[a learned potential, Reuss's bound at 300 K, on a structure that the potential relaxed and DFT didn't] zinc metavanadate (space group Pbcn): Reuss-averaged bulk modulus BR at 300 K (ML potential) = 149.1 GPa [lab value: ZnV2O6 (monoclinic ambient phase, C2/m): bulk modulus 129 GPa (300 K, high-pressure synchrotron powder XRD)]
[rev-vdW-DF2] Zn2MgLi3Sb3 (space group Imm2): net magnetization = 0.00 μ_B/atom
[r2SCAN+rVV10] NaI (space group R-3m): net magnetization = 0.00 μ_B/atom
[r²SCAN] Zr3Y2O9 (space group P1): E_f = -3.79 eV atom⁻¹
[HSE06] Na3AgBr4 (space group Pm-3m): computed band-gap energy = 2.68 eV
[r²SCAN] SrPtSb (space group P-6m2): principal plasma energy ratio ħω_p,mid/ħω_p,max = 1
[a learned potential, on a structure that the potential relaxed and DFT didn't] LuRbF4 (space group Pnma): MLIP-relaxed volume (no DFT relaxation) = 18.95 Å3/atom, formation energy from a machine-learning potential on its own relaxed structure without DFT relaxation = -3.931 eV atom⁻¹, MLIP energy above competing phases (MLIP-relaxed structure, no DFT relaxation) = 49 meV per atom
[r2SCAN+rVV10 with independent particles and HSE06's gap] potassium diiodoargentate (space group Cmc21), gap: HSE06, wavelength: 589, thickness: 500: polarization anisotropy of the absorption onset = 0.21 eV, absorption coefficient at 589 nm = 0.00 per μm, high-frequency dielectric constant ε∞ in the independent-particle approximation = 3.93, constringence = 16.3
[HSE06] Sn2AlLiSb4 (space group I-4): computed band-gap energy = 0.80 eV
[G0W0 with the Wannier-Mott model (from r2SCAN)] NaAlSeS (space group Pna21): lowest direct excitonic transition energy from G₀W₀ and the Bethe–Salpeter equation = 5.02 eV
[PBEsol] Al2MgGe2 (space group P-3m1): electron-phonon resistivity at 300 K along the direction of highest conductivity = 64.37 uOhm cm, ratio of the largest to the smallest principal resistivity = 1.00, Ziman resistivity ρe-ph at T = 77 K = 12.45 uOhm cm, phonon-limited temperature coefficient of resistivity α (300 K) = 0.35 % per K, Drude relaxation time at 300 K = 9.7 fs, ħω_p (PBEsol) = 2.81 eV
[r2SCAN+rVV10, from the optical spectrum] InNiZr (space group P-62m), wavelength: 633, thickness: 10: Drude plasma energy ħω_p = 2.57 eV
[GW (G0W0@r2SCAN)] cubic BAs (space group F-43m), start: r²SCAN: computed band-gap energy = 2.07 eV [lab value: band gap 1.82 eV (zincblende)]
[r2SCAN+D4] lithium hafnium chloride (space group R-3): V/N = 22.7 Å3/atom
[r²SCAN] PtSr6As (space group R-3): largest local moment = 0.06 μ_B, μ0M = 0.04 T, magnitude of the spin polarisation of the Fermi-level density of states = 22 %, energy advantage of parallel spin alignment over the best alternative arrangement = 7 meV per magnetic atom
[r2SCAN, of the electrons alone, at long wavelengths] LuTlS2 (space group R-3m): birefringence δ = 0.138, refractive index (RI) = 2.615